DFT results

Crystal & Symmetry & System & Method & Remark & Result & expt. \\
\hline
GeHf2O6 & C2 & - & MACE-MPA-0 (machine-learned potential) & - & lowest optical phonon frequency at Γ (imaginary shown as negative) 91.47 cm^-1 & - \\
Sn$_2$OH$_2$ & C2/m & +0.75% biaxial strain in the (010) plane & rev-vdW-DF2 & - & directional harmonic mean hole mass ⟨1/m$_h$*⟩⁻¹ 0.308 mₑ; strain energy per atom 0.088 meV atom⁻¹; ⟨σ$_∥$⟩ (tension positive) 0.396 GPa & - \\
CdZnSe$_2$ & R3m & - & PBE & - & calculated band gap 0.74 eV & CdZnSe2 (alloy, F-43m): band gap 2.1 eV (experimental value quoted from Adachi's 2009 compilation) \\
Ca$_7$NiIr$_2$O$_{12}$ & R32 & - & PBE+U & - & net magnetization 0.00 μB/atom & - \\
TaMoC$_2$ & P4/mmm & +1% uniaxial strain along [110] & AM05 & - & calculated band gap 0.00 eV & - \\
C15 YIr$_2$ & - & -1.5% biaxial strain in the (001) plane & MACE-MPA-0 (machine-learned potential) & - & strain energy per atom 7.144 meV atom⁻¹; ⟨σ$_∥$⟩ (tension positive) -4.269 GPa & - \\
Ba$_2$Bi$_2$O$_5$ & P2$_1$/c & +2.4% biaxial strain in the (001) plane, other dimensions held & r2SCAN & - & average nearest-neighbour interatomic distance 2.238 Å; shortest Bi–neighbor distance in the first coordination shell 2.085 Å; longest Bi bond length in the first coordination shell 2.456 Å & - \\
ScAlB$_2$N$_4$ & P1 & P1 order with 56% unlike pairs & MACE-MPA-0 (machine-learned potential) & doubtful: the cells may differ in a second way, such as a distortion that only some of them made, so their differences needn't come from the stated change & total energy with respect to the Pm-ordered phase -323.6 meV atom⁻¹ & - \\